Eu2PBr(10-10) [R-3m], film 4.9 angstroms in thickness by HSE06 => largest spin moment on one atom 6.945 μB
Ti5S4 [I4/m], Se substituting for S, 1 in 12 by LDA => density of states within about 0.4 eV of the Fermi level 0.762 states/eV per atom
RhIn2(101) [I4/mcm], film 10.7 angstroms in thickness by v2-sregTM => calculated band gap 0.00 eV
InYAl2N4 [P3m1], neutral In self-interstitial, (0001) biaxial strain ε = +3% (indexed on the ordered crystal's axes), 32 atoms per cell, elemental reference states by r2SCAN (remark: doubtful: it includes the strain energy of another functional's geometry) => formation energy 4.45 eV
PdAuSnSb [P3m1] by PBEsol => density of states within about 0.2 eV of the Fermi level 0.390 states/eV per atom, mean Fermi velocity 8.775 10⁵ m/s, shear modulus (Hill average) 30.05 GPa, Young's modulus (Hill average) 82.35 GPa, elastic constant C11 137.6 GPa, elastic constant C12 96.33 GPa
Ge5Si9C2 [Cm], Ga substituting for Si (site 6 of 9), 1 in 27 by r2SCAN => substitution energy 0.63 eV
triiron aluminide [Immm] by PET-OMat-S (machine-learned potential) => bulk modulus 130 GPa [lab value: Fe3Al (Fm-3m): bulk modulus 147 GPa (sound velocities)]
U2PN2 [I4/mmm] by HSE06 => density of states within about 0.4 eV of the Fermi level 0.457 states/eV per atom, spin polarisation near the Fermi level 93.96 %, largest spin moment on one atom 1.171 μB [lab value: U2PN2 (P-3m1): ordered moment 1.7 μB (for U, 4 K, neutron diffraction)]